First-principles data

* rock salt InTe, -2% uniaxial strain parallel to [111]: DFT (r2SCAN) density of states N(E) averaged over approximately E_F ± 0.2 eV 0.475 states/eV per atom, mean magnitude of the group velocity on the Fermi surface 9.526 10⁵ m/s, energy relative to the unstrained structure 1.643 meV per atom, uniaxial stress (+ tensile, − compressive) -0.829 GPa
* ScCu3 (P6_3/mmc, no. 194), at the lattice parameters of ScRh3: DFT (PBEsol) density of states N(E) averaged over approximately E_F ± 0.2 eV 0.587 states/eV per atom
* LaScRhSi2 (I-4m2, no. 119): LAK density of states N(E) averaged over approximately E_F ± 0.2 eV 0.465 states/eV per atom
* Ti3ZnCo2 (P4/mmm): DFT (r2SCAN) density of states N(E) averaged over approximately E_F ± 0.2 eV 0.988 states/eV per atom, Voigt–Reuss–Hill shear modulus 50.94 GPa, Young's modulus (Voigt–Reuss–Hill average) 138.5 GPa, elastic stiffness coefficient c11 213.8 GPa, elastic stiffness coefficient c12 148.5 GPa, elastic stiffness coefficient c13 140.0 GPa
* Hf6O (P-31m, no. 162), at the lattice parameters of Ti6O: DFT (r2SCAN) density of states N(E) averaged over approximately E_F ± 0.2 eV 0.367 states/eV per atom
* HfMoSe2Te2 (P-6m2): r2SCAN+rVV10 density of states N(E) averaged over approximately E_F ± 0.2 eV 0.306 states/eV per atom
* Nb3VSi2C2 (P3m1, no. 156), at the lattice parameters of Nb3VGa2C2: DFT (PBEsol) density of states N(E) averaged over approximately E_F ± 0.2 eV 0.563 states/eV per atom
* Ni5Al (Cmmm, no. 65), -4.5% uniaxial strain parallel to [001]: hybrid DFT (HSE06) density of states N(E) averaged over approximately E_F ± 0.2 eV 0.244 states/eV per atom, spin polarization ratio near the Fermi energy -3.58 %, largest local spin magnetic moment μ_spin 0.845 μB
* La7In (Fm-3m): LAK density of states N(E) averaged over approximately E_F ± 0.2 eV 1.353 states/eV per atom
* Hg2Mn3S2Te3 (R3m, no. 160), at the lattice parameters of Hg2Zn3S2Te3: DFT (LDA) density of states N(E) averaged over approximately E_F ± 0.2 eV 0.254 states/eV per atom, spin polarization ratio near the Fermi energy -50.20 %, largest local spin magnetic moment μ_spin 4.775 μB
* TiNi2Al3 (P-3m1, no. 164): WC density of states N(E) averaged over approximately E_F ± 0.2 eV 0.536 states/eV per atom
* Nb2VRh (P4/mmm, no. 123), (001) plane strained biaxially by +4.5%, remaining dimensions unchanged: SG4 density of states N(E) averaged over approximately E_F ± 0.2 eV 0.985 states/eV per atom, mean magnitude of the group velocity on the Fermi surface 2.902 10⁵ m/s, energy relative to the unstrained structure 83.11 meV per atom, average in-plane stress (tensile positive) 17.64 GPa
* Ba2CoAuN (P4/mmm), at 4.5 GPa: rev-vdW-DF2 density of states N(E) averaged over approximately E_F ± 0.2 eV 0.448 states/eV per atom
* Zn3Ir (I4/mmm, no. 139): DFT (LDA) density of states N(E) averaged over approximately E_F ± 0.2 eV 0.307 states/eV per atom, mean magnitude of the group velocity on the Fermi surface 6.714 10⁵ m/s
* PtGe2 (Pnnm): hybrid DFT (HSE06) density of states N(E) averaged over approximately E_F ± 0.2 eV 0.322 states/eV per atom
* Zr6BSi2 (P-62m, no. 189): r2SCAN+rVV10 density of states N(E) averaged over approximately E_F ± 0.2 eV 0.752 states/eV per atom
* Pd2CuAl (Cmmm): DFT (LDA) density of states N(E) averaged over approximately E_F ± 0.2 eV 0.284 states/eV per atom, mean magnitude of the group velocity on the Fermi surface 7.654 10⁵ m/s
* antiperovskite Co4N, biaxial ε_∥ = +3%, (111) plane: AM05 density of states N(E) averaged over approximately E_F ± 0.2 eV 1.376 states/eV per atom, spin polarization ratio near the Fermi energy -78.09 %, largest local spin magnetic moment μ_spin 1.910 μB, energy relative to the unstrained structure 19.09 meV per atom, average in-plane stress (tensile positive) 10.03 GPa [experimental value: Co4N (Pm-3m): ordered moment 1.75 μB (film, for Co, 17 K, polarised neutron reflectivity at 0.5 T)]
* Ni2GaAl (P4/mmm, no. 123): SG4 density of states N(E) averaged over approximately E_F ± 0.2 eV 0.409 states/eV per atom, mean magnitude of the group velocity on the Fermi surface 6.932 10⁵ m/s
* Ga3Al2P2Sb3 (R3m, no. 160): OFR2 density of states N(E) averaged over approximately E_F ± 0.2 eV 0.031 states/eV per atom
* Rh2Ni3 (Immm, no. 71): hybrid DFT (HSE06) (remark: doubtful: the cell isn't fully relaxed) density of states N(E) averaged over approximately E_F ± 0.2 eV 0.430 states/eV per atom, spin polarization ratio near the Fermi energy -50.94 %, largest local spin magnetic moment μ_spin 1.111 μB
* Ta3In (P4/mmm, no. 123), biaxial ε_∥ = +1.2%, (100) plane: DFT (PBEsol) density of states N(E) averaged over approximately E_F ± 0.2 eV 0.560 states/eV per atom, mean magnitude of the group velocity on the Fermi surface 3.611 10⁵ m/s, energy relative to the unstrained structure 3.547 meV per atom, average in-plane stress (tensile positive) 2.632 GPa
* Ti2HfCN2 (Imm2, no. 44): hybrid DFT (HSE06) density of states N(E) averaged over approximately E_F ± 0.2 eV 0.280 states/eV per atom
* Mo3Pd (Pm-3n), on the lattice of Nb3Pd: DFT (PBEsol) density of states N(E) averaged over approximately E_F ± 0.2 eV 1.174 states/eV per atom